DFT results

Q: What does DFT (r2SCAN) give for Ac2AlInTe4 in Pm?
A: The low-frequency dielectric constant is 31.

Task: estimate the HSE03 result for In2Al2N3P in No. 8 (+0.5% uniaxial strain along [001]).
Answer: calculated minimum vertical band gap 0.366 eV, elastic strain energy 0.203 meV per atom and uniaxial stress (+ tensile, − compressive) 0.876 GPa

Q: What does DFT (r2SCAN) give for SrCa3Te2S2 in No. 65 (+1.5% biaxial strain in the (001) plane) (remark: without LO-TO splitting)?
A: The highest phonon wavenumber at q = 0 (without LO–TO splitting) is 258 1/cm.

Task: estimate the TM result for TaSi2C3 in P3m1.
Answer: mean density of states in a window of roughly ±0.2 eV centred on EF 0.393 states/eV per atom

Task: estimate the PET-OMAD-S (machine-learned potential) result for Te5Se in No. 1.
Answer: ΔHf 0.0 eV atom⁻¹

Task: estimate the PET-MAD-S 1.6 (machine-learned potential) result for Fr2K3Cl5 in No. 12.
Answer: B0 15 GPa

Q: What does DFT (r2SCAN) give for NiMoF6 in No. 148?
A: The lowest ω_opt(Γ) (< 0 if imaginary) is 128.6 1/cm.

Task: estimate the HISS result for AlCoRhNi in No. 47 (remark: doubtful: it relaxed to a cell whose proportions differ from the given one's by over 8%; without LO-TO splitting).
Answer: highest phonon wavenumber at q = 0 (without LO–TO splitting) 316 1/cm

Q: What does DFT (PBEsol) give for CdCo2P2 in No. 139?
A: The average volume per atom is 13 A^3/atom.

Q: What does DFT (PBEsol) give for Si3Ge7 in No. 160?
A: The ΔHf is 0.0 eV atom⁻¹.

Task: estimate the hybrid DFT (HSE06) result for In2GaBBi2Sb2 in No. 25.
Answer: calculated energy gap 0.0 eV

Q: What does CHGNet 0.3.0 (machine-learned potential) give for In3AlAs3Sb in No. 25 (at 2 GPa) (remark: doubtful: it relaxed to a cell whose proportions differ from the given one's by over 8%)?
A: The average volume per atom is 28 A^3/atom.

Task: estimate the hybrid DFT (HSE06) result for In2SiGeO6 in No. 157.
Answer: speed of sound (longitudinal, polycrystalline) 6.206 km s⁻¹, vt (polycrystal) 3.272 km s⁻¹ and Debye characteristic temperature from elastic data 451.3 K

Q: What does MACE-MPA-0 (machine-learned potential) give for Gd2Co2Si5Ge in No. 38?
A: The average volume per atom is 16 A^3/atom.

Task: estimate the evGW@r2SCAN result for Zr3Pd4As4 in No. 121.
Answer: calculated energy gap 0.9 eV

Q: What does PET-MAD-S 1.6 (machine-learned potential) give for Zn4SeS3 in No. 215?
A: The ΔHf is -1.0 eV atom⁻¹.

Task: estimate the DFT (r2SCAN) result for GaAlN2 in No. 129 (at 4 GPa).
Answer: lowest ω_opt(Γ) (< 0 if imaginary) 164.0 1/cm, mean κ_lat (T = 300 K) 24.09 W/(m K), lattice contribution to the thermal conductivity normal to the c axis at 300 K 26.41 W/(m K), lattice thermal conductivity κL along c at 300 K 19.45 W/(m K) and average lattice thermal conductivity of the isotopically pure crystal at 300 K 24.26 W/(m K)

Q: What does OFR2 give for LaGa2 in No. 191?
A: The average volume per atom is 23 A^3/atom.
Measurements on it find a volume of 23.72 Å³/atom (293 K, diffraction).

Q: What does MACE-MPA-0 (machine-learned potential) give for InGaBAlP4 in No. 6 (-2.4% uniaxial strain along [001])?
A: The average volume per atom is 20 A^3/atom.

Task: estimate the hybrid DFT (HSE06) result for Pb2SnSTe2 in No. 8.
Answer: calculated energy gap 0.6 eV

Q: What does DFT (LDA) give for Na3AuO in No. 221?
A: The Poisson's ratio (Voigt–Reuss–Hill average) is 0.252, the speed of sound (longitudinal, polycrystalline) is 3.734 km s⁻¹, the vt (polycrystal) is 2.149 km s⁻¹ and the Debye characteristic temperature from elastic data is 273.1 K.

Task: estimate the hybrid DFT (HSE06) result for Rb2AuBi in Cmcm.
Answer: conduction-band effective mass 0.21 m0

Q: What does DFT (PBEsol) give for In3GaGe4O14 in No. 166?
A: The ΔHf is -1.7 eV atom⁻¹.

Task: estimate the hybrid DFT (HSE06) result for β-WB in Cmcm.
Answer: lowest ω_opt(Γ) (< 0 if imaginary) 159.2 1/cm